Within r²SCAN, Bi substituting for Sn in SnGa4O7 [Pmn21] (1 in 4) is found to have a lattice parameter a of 12.89 Å, a b of 5.324 Å, a c lattice constant of 5.072 Å, an average distance from the dopant site to its 3 nearest neighbors of 2.352 Å and a volume change per atom of -0.379 %.
Within r²SCAN+D3(BJ), orthorhombic MoNbSe8Ta2 [Imm2] is found to have a lattice parameter a of 3.419 Å, a b of 25.80 Å and a c lattice constant of 5.923 Å.
The point defect Cu(Co) in tetragonal BaCo2P4 [I4/mmm] (1 in every 8 substituted) was studied in r²SCAN, where its lattice parameter a equals 6.563 Å, its c lattice constant equals 5.632 Å, its average distance from the dopant site to its 4 nearest neighbors equals 2.287 Å and its volume change per atom equals 1.142 %.
A (010)-cut slab of Co5Fe (thickness t ≈ 10 Å) was studied in PBEsol, where its lattice parameter a equals 3.470 Å, its b equals 3.471 Å, its average nearest-neighbor distance equals 2.431 Å and its thickness d from the bottommost to the topmost atom equals 8.670 Å.
Within PBEsol, Ag substituting for Pd (4-fold site) in CePd2Al2 [Cmme] (1 in 12) is found to have a lattice parameter a of 6.024 Å, a b of 5.988 Å, a c lattice constant of 10.35 Å, an average distance from the dopant site to its 4 nearest neighbors of 2.558 Å and a volume change per atom of 0.589 %.
Within r²SCAN, monoclinic Mo8Ta2W [C2/m] is found to have a lattice parameter a of 16.23 Å, a b of 3.169 Å, a c lattice constant of 7.119 Å, a ρ_calc of 12.36 g/cm^3, an average nearest-neighbor distance of 2.720 Å and a lattice angle β of the conventional cell of 105.4 °.
In substituting for Ag (site 2 of 2) in Ag3PSe4 [Pmn21] (1 in 12) was studied in r²SCAN, where its lattice parameter a equals 8.156 Å, its b equals 7.210 Å, its c lattice constant equals 6.786 Å, its average distance from the dopant site to its 6 nearest neighbors equals 3.030 Å and its volume change per atom equals 2.017 %.
Within r²SCAN, BaPtPdAl2 [Cmme] is found to have a lattice parameter a of 6.372 Å, a b of 6.374 Å, a c lattice constant of 10.39 Å, a ρ_calc of 7.755 g/cm^3, an average nearest-neighbor distance of 2.740 Å and a shortest interatomic contact of 2.552 Å.
Within r²SCAN, Hf3TaRu4 [P4/mmm] is found to have a lattice parameter a of 3.210 Å and a c lattice constant of 12.83 Å.
Within r²SCAN, the point defect Lu(Sr) in monoclinic B2CoO6Sr2 [C2/m] (1 in every 6 substituted) (remark: not the ground state) is found to have a lattice parameter a of 9.214 Å, a b of 5.052 Å, a c lattice constant of 6.004 Å, an average distance from the dopant site to its 9 nearest neighbors of 2.449 Å and a volume change per atom of -0.741 %.
Within r²SCAN, Ag2Al [P4/nmm] is found to have a lattice parameter a of 2.883 Å and a c lattice constant of 12.14 Å.
rhombohedral Se8TiZr3 [R-3m] was studied in HSE06+D3, where its lattice parameter a equals 7.445 Å, its c lattice constant equals 19.41 Å, its ρ_calc equals 5.096 g/cm^3, its average nearest-neighbor distance equals 2.614 Å and its average interlayer distance d equals 6.472 Å.
Within r²SCAN, tetragonal Cu4GeLa2Sb3 [P-4m2] is found to have a lattice parameter a of 4.482 Å, a c lattice constant of 10.43 Å, a ρ_calc of 7.691 g/cm^3, an average nearest-neighbor distance of 2.741 Å and a mean separation ⟨d⟩ between antimony and its 4 closest neighbors of 2.604 Å.
The point defect Zn(Pt) in moncheite (PtTe2) (1 in every 9 substituted) was studied in r²SCAN, where its lattice parameter a equals 4.047 Å, its c lattice constant equals 5.547 Å, its average distance from the dopant site to its 6 nearest neighbors equals 2.779 Å and its volume change per atom equals 0.310 %.
Within HSE06, the point defect Se(N) in orthorhombic AgCNS [Pnnm] (Se doping level: 25%) is found to have a lattice parameter a of 7.460 Å, a b of 11.89 Å, a c lattice constant of 4.207 Å, an avg. dopant–NN distance of 1.751 Å and a volume change per atom of 5.659 %.
dolerophanite (Cu2O5S) was studied in r²SCAN, where its lattice parameter a equals 9.362 Å, its b equals 6.277 Å and its c lattice constant equals 7.671 Å. As measured, it has a = 9.355, b = 6.312, c = 7.628 Å (monoclinic dolerophanite, C2/m setting, x-ray diffraction, on the paper's own axes).